Computed values

Crystal	Space group	System	lab value	Functional	Remark	Result
ZnSnO3	R32	-	ZnSnO3 (phase not stated): band gap 3.5 eV (1e+20 carriers per cm³)	DFT (PBEsol)	-	calculated widest gap near the Fermi level 1.078 eV; calculated gap between filled and empty levels 1.078 eV
LaSbO4 (010) surface	Pbcn	19.4 Å film	-	DFT (PBE)	-	ionization energy 5.09 eV
α′-Ag3In (111) surface	Pm-3m	9.6 Å film	-	PBEsol+SOC	doubtful: it includes the strain energy of another functional's geometry	surface energy 0.82 J/m2
ordered ZnS0.5Te0.5	P3m1	neutral Te-site vacancy (V_Te) (site 3 of 3), 36-atom cell	-	DFT (PBEsol)	-	mean outward shift of the defect site's first shell of neighbours -0.398 Å; largest shift of a host atom 0.667 Å
Rh	Fm-3m	(111) surface, 6.6 Å film	-	r2SCAN meta-GGA	-	mean distance to the nearest neighbour 2.642 Å; distance between the film's outermost nuclei 4.274 Å; shortest distance between two atoms 2.642 Å
Sc2InGaN4 (010) surface	P2_1/m	4.7 Å film	-	DFT (PBEsol)	-	electron affinity 4.17 eV
As2Se3	P2_1/c	2D sheet, 1 layer	-	PBE+D3(BJ)	-	hole mass (harmonic mean over directions) 0.436 m_e
CrB-type ZrNi	-	-	formation enthalpy -101 kJ/mol, or -0.5234 eV/atom (298 K, direct synthesis calorimetry)	SevenNet-0 (machine-learned potential)	-	formation energy -0.43 eV/atom
orthorhombic PtSi (001) surface	Pnma	6.0 Å film	-	SevenNet-l3i5 (machine-learned potential)	-	surface energy 1.25 J/m2
ZrBr	R-3m	-	-	rev-vdW-DF2	doubtful	density of states within about 0.2 eV of the Fermi level 0.181 states/eV per atom
Zr2CSe	R-3m	-	-	DFT (PBEsol)	-	density of states within about 0.2 eV of the Fermi level 0.297 states/eV per atom; mean Fermi velocity 3.637 10⁵ m/s
ordered Mg0.75Zn0.25O	R-3m	neutral interstitial H atom (H_i), 32-atom cell	-	DFT (PBEsol)	doubtful	net spin moment of the cell 0.124 μB; largest spin moment on one atom 0.018 μB
NaLi5S6	Amm2	-	-	DFT (PBEsol)	-	volume 17.4 Å³/atom
claudetite (As2O3)	-	2D sheet, 2 layers	-	HSE06@PBE	-	ionization energy 6.86 eV
CoNiSi4 (11-20) surface	R-3m	5.7 Å film	-	DFT (PBEsol)	-	mean distance to the nearest neighbour 2.290 Å; distance between the film's outermost nuclei 3.813 Å; shortest distance between two atoms 2.273 Å
ZrHO	F-43m	-	-	TPSS	-	calculated band gap 0.00 eV
omega-Zr (0001) surface	-	8.3 Å film	Zr (P63/mmc): work function 4 eV (polycrystal, preferred literature value)	DFT (PBEsol)	-	work function 3.52 eV
Pb3GeSSe2Te	-	2D sheet	-	DFT (PBE)	-	mean distance to the nearest neighbour 2.749 Å; height between the outermost atoms 3.141 Å; lattice constant a 4.326 Å; lattice constant b 8.702 Å; mean distance from Pb to its 5 nearest neighbours 3.064 Å; mean distance from Ge to its 5 nearest neighbours 2.867 Å
L12 Fe3Pt (111) surface	Pm-3m	8.5 Å film	-	DFT (PBE)	-	net magnetic moment 2.14 μB/atom
WMoSTe3	P3m1	neutral S-site vacancy (V_S), under +2.4% of biaxial strain in the (0001) plane (on the ordered crystal's own axes), 24-atom cell	-	rev-vdW-DF2	doubtful	net spin moment of the cell 0.126 μB; largest spin moment on one atom 0.041 μB
RuPt4	I4/mmm	-	-	PET-MAD-S 1.6 (machine-learned potential)	-	shear modulus (Hill average) 70.17 GPa; Young's modulus (Hill average) 191.2 GPa; elastic constant C11 342.1 GPa; elastic constant C12 167.4 GPa; elastic constant C13 189.3 GPa; elastic constant C33 313.3 GPa
LiMnAs	P4/nmm	neutral Mn-site vacancy (V_Mn), 24-atom cell	-	DFT (PBEsol)	-	mean outward shift of the defect site's first shell of neighbours -0.068 Å; largest shift of a host atom 0.110 Å
MgSiO3	C2/m	neutral Si-site vacancy (V_Si), 30-atom cell	undoped MgSiO3 (enstatite, Pbca): band gap 8.8 eV (300 K, normal-incidence specular reflectance)	DFT (PBEsol)	doubtful	calculated widest gap near the Fermi level 3.293 eV
BaPbZr2O6	Pmm2	-	-	MACE-MPA-0 (machine-learned potential)	-	volume 15.3 Å³/atom